DFT results

B3LYP run on zinc-blende ZnSe finished: cell volume per atom = 24.1 Å^3/atom; vs measured: volume = 22.55 Å³/atom (diffraction)
r²SCAN-L run on Ba4Ge3S9Cl2 (P63) finished: lattice parameter along the a axis = 9.865 angstrom, cell length c = 12.114 angstrom; vs measured: a = 9.82, c = 12.054 Å (hexagonal)
revPBE run on Ba3P3O10Cl (Pca21) finished: formation energy per atom = -2.56 eV per atom
PBE0 run on Fe2Ta (P63/mmc) finished: cell volume per atom = 14.1 Å^3/atom
AM05 run on Os2Si3 (osmium sesquisilicide) (Pbcn) finished: cell volume per atom = 13.8 Å^3/atom; vs measured: volume = 13.74 Å³/atom (diffraction)
DFT-r2SCAN run on rock-salt NbC (Fm-3m) finished: bulk modulus = 312 GPa; vs measured: bulk modulus = 311 GPa (NaCl type)
rev-vdW-DF2 run on cubic gallium monophosphide finished: computed lowest direct bandgap = 1.57 eV; vs measured: smallest direct gap = 2.78 eV (E0 end point of the alloy series)
DFT-PBEsol run on sphene (calcium titanosilicate) (C2/c) finished: lattice parameter along the a axis = 6.564 angstrom, unit-cell edge length b = 8.675 angstrom, cell length c = 7.035 angstrom, angle β between lattice vectors a and c = 113.86 °
revPBE run on sphalerite (zinc monosulfide) finished: sound velocity, longitudinal = 5.23 km s⁻¹, speed of sound (shear) = 2.88 km s⁻¹, Debye temperature TD = 344 K; vs measured: longitudinal speed of sound = 5.51 km/s (β), transverse speed of sound = 2.776 km/s (295 K, Voigt-Reuss-Hill average of measured elastic constants), Debye temperature = 341 K (sphalerite, 0 K)
r²SCAN+D4 run on Fe4LaSb12 (Im-3) finished: lattice parameter along the a axis = 9.131 angstrom; vs measured: a = 9.14 Å (powder, X-ray diffraction)
AM05 run on pyrite ferrous disulfide (Pa-3) finished: rigidity modulus μ of the isotropic aggregate = 154 GPa, isotropic modulus of elasticity E = 361 GPa, aggregate Poisson's ratio = 0.171, stiffness matrix element C11 = 460 GPa, stiffness matrix element C12 = 44.8 GPa, stiffness matrix element C13 = 44.8 GPa; vs measured: shear modulus = 125.8 GPa (pyrite, isotropic mean value for mineral), Young's modulus = 299.9 GPa (pyrite), Poisson's ratio = 0.15 (pyrite), C11 = 381.8 GPa (pyrite, single crystal, 298 K), C12 = 31 GPa (single crystal, 300 K)
DFT-PBEsol run on Heusler AlTiCo2 (Fm-3m) finished: magnetization M = 0.24 μB per atom; vs measured: saturation moment per atom = 0.177 μB (L2_1)
PBE0 run on MoCeO4Cl (Pc) finished: computed lowest direct bandgap = 3.76 eV
DFT-PBE run on antifluorite sodium monosulfide (Fm-3m) finished: formation energy per atom = -1.08 eV per atom; vs measured: formation enthalpy = -365 kJ/mol (298 K, thermochemical tables)
DFT-PBE run on NbCsB2O6 (Pmn21) finished: computed energy gap = 3.48 eV
DFT-r2SCAN run on CaF2 (Fm-3m) finished: Debye temperature TD = 516 K; vs measured: Debye temperature = 508 K (calorimetric, low-temperature heat capacity)
DFT-PBE run on In2BaO4 (P21/c) finished: formation energy per atom = -1.86 eV per atom
G0W0 from r²SCAN run on NiWO4 (P2/c), on the r2SCAN+U structure finished: computed lowest direct bandgap = 3.56 eV; vs measured: NiWO4 (P2/c): smallest direct gap = 3.0 eV (nanostructure, UV-Vis-NIR absorbance)
r²SCAN0 run on LaTe3 (lanthanum tritelluride) (Cmcm) finished: Debye temperature TD = 185 K; vs measured: Debye temperature = 180 K (from the low-temperature heat capacity, on a single crystal)
r²SCAN0 run on c-boron monophosphide, structure from r2SCAN relaxation finished: computed energy gap = 2.72 eV; vs measured: band gap = 2.0 eV (adamantine, 300 K)
DFT-PBEsol run on vacancy-ordered double perovskite cesium hexaiodotellurate(IV) finished: cell volume per atom = 43.4 Å^3/atom
optB86b-vdW run on SnCoTi (F-43m) finished: lattice parameter along the a axis = 5.904 angstrom; vs measured: a = 6.009 Å (diffraction)
PBE0 run on V2CAs (P63/mmc) finished: cell volume per atom = 11.4 Å^3/atom
r²SCAN+rVV10 run on vacancy-ordered double perovskite cesium hexabromotellurate(IV) finished: cell volume per atom = 35.6 Å^3/atom; vs measured: volume = 35.85 Å³/atom (diffraction)